Computed values

According to PBEsol, Mg3F2Br4 in I4/mmm has a lattice constant a of 7.723 Å, a lattice constant c of 7.567 Å, a density of 3.168 g/cm³, a mean distance to the nearest neighbour of 2.258 Å, a shortest distance from F to its first shell of neighbours of 1.892 Å and a longest distance from F to its first shell of neighbours of 1.892 Å. At the PBEsol level, TiTaSi4 in No. 38 shows a lattice constant a of 3.576 Å, a lattice constant b of 3.529 Å, a lattice constant c of 13.56 Å, a density of 6.624 g/cm³, a mean distance to the nearest neighbour of 2.503 Å and a shortest distance from Si to its first shell of neighbours of 2.411 Å. At the PBEsol level, CrFeCuIn in No. 99 (at 8 GPa) (remark: not the ground state) shows a lattice constant a of 3.073 Å, a lattice constant c of 5.616 Å, a density of 8.964 g/cm³, a mean distance to the nearest neighbour of 2.495 Å, a shortest distance from Cu to its first shell of neighbours of 2.482 Å and a longest distance from Cu to its first shell of neighbours of 3.073 Å. According to PBEsol, ZrTi5 in No. 187 (at 5 GPa) has a lattice constant a of 2.900 Å, a lattice constant c of 13.93 Å, a density of 5.407 g/cm³, a mean distance to the nearest neighbour of 2.800 Å, a shortest distance from Zr to its first shell of neighbours of 2.900 Å and a longest distance from Zr to its first shell of neighbours of 3.016 Å. According to PBEsol, KMgP in No. 129 (-4.5% biaxial strain in the (110) plane) has a lattice constant a of 4.371 Å, a lattice constant c of 7.185 Å, a density of 2.289 g/cm³, a mean distance to the nearest neighbour of 2.788 Å, a shortest distance from Mg to its first shell of neighbours of 2.587 Å and a longest distance from Mg to its first shell of neighbours of 2.587 Å. Experimentally, unstrained KMgP (P4/nmm) has a = 4.446, c = 7.544 Å. At the PBE level, ordered SnS1.5Te0.5 in No. 46 shows a lattice constant a of 7.890 Å, a lattice constant b of 10.77 Å, a lattice constant c of 7.553 Å, a density of 4.775 g/cm³ and a mean distance to the nearest neighbour of 2.658 Å. At the r2SCAN level, ScGa2In3N6 in C2/m (+2% uniaxial strain along [001]) shows a lattice constant a of 5.519 Å, a lattice constant b of 9.495 Å, a lattice constant c of 5.628 Å, a density of 7.350 g/cm³, a mean distance to the nearest neighbour of 2.197 Å and a shortest distance from Ga to its first shell of neighbours of 2.160 Å. According to PBEsol, YInAlN3 in No. 156 has a lattice constant a of 3.231 Å, a lattice constant c of 7.780 Å, a density of 6.438 g/cm³, a mean distance to the nearest neighbour of 2.234 Å, a shortest distance from Al to its first shell of neighbours of 2.152 Å and a longest distance from Al to its first shell of neighbours of 2.181 Å. At the PBEsol level, ordered Mg0.6Cd0.4O in No. 71 shows a lattice constant a of 3.088 Å, a lattice constant b of 4.437 Å, a lattice constant c of 15.86 Å, a density of 5.772 g/cm³, a mean distance to the nearest neighbour of 2.139 Å and a shortest distance from Cd to its first shell of neighbours of 2.226 Å. According to PBEsol, rhombohedral AgBiSe2 in No. 166 (+1.2% uniaxial strain along [11-20]) has a lattice constant a of 4.136 Å, a lattice constant c of 19.16 Å, a density of 8.271 g/cm³, a mean distance to the nearest neighbour of 2.835 Å, a shortest distance from Se to its first shell of neighbours of 2.797 Å and a longest distance from Se to its first shell of neighbours of 2.955 Å. In experiments on unstrained AgBiSe2 (P-3m1), the density is 7.95 g/cm³ (300 K, X-ray density). In experiments on unstrained AgBiSe2 (R-3m), a = 4.165, c = 19.793 Å (diffraction). According to PBEsol, LiScN2Cl2 in No. 14 has a lattice constant a of 5.175 Å, a lattice constant b of 6.421 Å, a lattice constant c of 7.062 Å, a density of 2.153 g/cm³, a mean distance to the nearest neighbour of 1.914 Å and a β of the conventional cell of 97.59 °. At the PBEsol level, HfZrTi4N6 in C2 shows a lattice constant a of 5.297 Å, a lattice constant b of 9.189 Å, a lattice constant c of 5.299 Å, a density of 7.442 g/cm³, a mean distance to the nearest neighbour of 2.122 Å and a β of the conventional cell of 109.4 °.